DFT results

Task: estimate the r2SCAN+rVV10 result for GaInS2 in P6_3mc.
Answer: formation enthalpy -0.8 eV/atom

Q: What does PBEsol give for Zn2BeMgS4 in R3m (ε_[1-100] = -1.2%, uniaxial)?
A: The lattice constant a is 3.716 Å, the c lattice constant is 37.12 Å, the crystal density is 3.255 g/cc, the mean NN distance is 2.245 Å, the min. Be–1NN distance is 2.077 Å and the longest center-to-vertex distance in the Be coordination polyhedron is 2.247 Å.

Q: What does GW (G0W0@PBEsol) give for CdSiCS in P3m1 (-1% uniaxial strain along [0001])?
A: The calculated E_gap is 1.6 eV.

Task: estimate the PBE result for Al2BiLaO6 in R32 (+0.75% (0001) biaxial strain).
Answer: effective mass of electrons 0.33 m0

Q: What does WC give for Sc5InN6 in P2/m?
A: The calculated E_gap is 0.5 eV.

Q: What does PET-OMAD-S (machine-learned potential) give for CSi15 in Amm2?
A: The softest optical mode frequency at q = 0 (negative if unstable) is 102.6 cm-1.

Q: What does PBE+D3(BJ) give for SnCdO2 in P4mm (at a pressure of 1 GPa)?
A: The lattice constant a is 3.917 Å, the c lattice constant is 4.255 Å, the crystal density is 6.693 g/cc, the mean NN distance is 2.200 Å, the min. O–1NN distance is 2.190 Å and the longest center-to-vertex distance in the O coordination polyhedron is 2.231 Å.

Task: estimate the PBE result for NbAlCr2Se6 in R3 (+1.5% (0001) biaxial strain).
Answer: density of states within about 0.2 eV of the Fermi energy 0.315 states/eV per atom, spin polarization near E_F -58.27 % and max. atomic spin moment m_s 3.117 Bohr magnetons

Task: estimate the revPBE result for spinel Rh2CdO4.
Answer: calculated minimum direct band gap 0.797 eV

Q: What does PBEsol give for Nb4MoN5 in R-3m (at 5 GPa) (remark: doubtful)?
A: The density of states within about 0.2 eV of the Fermi energy is 0.481 states/eV per atom.

Q: What does r2SCAN+D3(BJ) give for 6H-GeC in P63mc (started as P63mc) (remark: doubtful: it includes the strain energy of another functional's geometry)?
A: The total energy with respect to the P63/mmc structure is -542.6 meV/atom.

Task: estimate the PBE result for InCuO in Cmme (remark: doubtful: it includes the strain energy of another functional's geometry).
Answer: formation enthalpy -0.5 eV/atom

Task: estimate the PBEsol result for Ca2Y2CP2 in P-6m2.
Answer: crystal density 3.276 g/cc, mean NN distance 2.627 Å, lattice constant a 4.090 Å, c lattice constant 11.61 Å and average distance from the P site to its 6 nearest neighbors 2.869 Å

Q: What does PBE+U give for MnNiTi2O6 in R3?
A: The net magnetic moment μ is 0.0 μB/atom.

Task: estimate the LDA result for Ga2In2Se3Te in P3m1 (+1% (0001) biaxial strain) (remark: doubtful: the gap is so narrow that the bands may be crossed or inverted).
Answer: calculated minimum direct band gap 0.036 eV

Task: estimate the LDA result for Cr2O3 in R-3c (-1.5% uniaxial strain along [0001]).
Answer: max. atomic spin moment m_s 2.699 Bohr magnetons
As measured, unstrained Cr2O3 (corundum, R-3c) has an ordered moment of 2.8 μB (for Cr, neutron diffraction).

Task: estimate the PBE result for InScYN3 in I4mm.
Answer: formation enthalpy -1.1 eV/atom

Task: estimate the PBEsol result for ruthenium tetraboride in Pnnm (ε_[100] = +2.4%, uniaxial).
Answer: density of states within about 0.2 eV of the Fermi energy 0.284 states/eV per atom

Q: What does PET-OMat-S (machine-learned potential) give for NiPtGeSi in P2_1/m?
A: The volume is 15 Å3/atom.

Task: estimate the HSE06@PBE result for AuInS3 in C2/c (+1.2% (100) biaxial strain).
Answer: calculated E_gap 1.3 eV

Task: estimate the vdW-DF2 result for anti-NiAs-type niobium nitride.
Answer: bulk modulus B 261 GPa
Experiment gives NbN (hexagonal epsilon-NbN, P63/mmc) a bulk modulus of 373.3 GPa (ceramic, 300 K, ultrasonic interferometry).

Q: What does HSE06 give for Ru2SrBaO6 in Amm2 (ε_[100] = +1.5%, uniaxial)?
A: The max. atomic spin moment m_s is 1.184 Bohr magnetons.

Q: What does PBEsol give for Hf2PbBaO6 in P4/mmm (+4.5% [110]/[001] shear strain)?
A: The elastic strain energy is 7.127 meV/atom and the shear stress τ is 3.608 GPa.

Task: estimate the GFN1-xTB (tight binding) result for AlTi4N3 MAX phase ((0001) plane strained biaxially by +1.6%, remaining dimensions unchanged).
Answer: elastic strain energy 7.430 meV/atom and average in-plane normal stress (+ tensile, − compressive) 6.863 GPa

Task: estimate the r2SCAN result for SnGePb3 in Cm.
Answer: density of states within about 0.2 eV of the Fermi energy 0.207 states/eV per atom

Q: What does LAK give for Zn3CdO4 in P3m1 (-0.75% (0001) biaxial strain) (remark: doubtful: it includes the strain energy of another functional's geometry)?
A: The elastic strain energy is 5.206 meV/atom.

Q: What does PBEsol give for B2 ScAl in Pm-3m?
A: The C44 is 95.52 GPa, the polycrystalline Poisson's ratio ν (Hill average) is 0.269, the free-carrier plasma energy averaged over all directions is 3.513 eV and the mean ρ_0 × λ over crystal directions is 19.80 10⁻¹⁶ Ω m².

Q: What does LDA give for Mo4RuCo in R-3m (at 3 GPa)?
A: The density of states within about 0.2 eV of the Fermi energy is 1.331 states/eV per atom.

Q: What does EAM (force field) give for CsCl-type ZrCu?
A: The volume is 17 Å3/atom.

Task: estimate the PBE+D3(BJ) result for Ga2In2AsP3 in R3m.
Answer: formation enthalpy -0.3 eV/atom

Q: What does RPBE give for Ga2AlPAs2 in Imm2 (+1% biaxial strain in the (001) plane, other dimensions held)?
A: The effective mass of electrons is 0.06 m0.

Q: What does PBE give for Ge3C in P3m1?
A: The C33 is 213.6 GPa and the C44 is 51.21 GPa.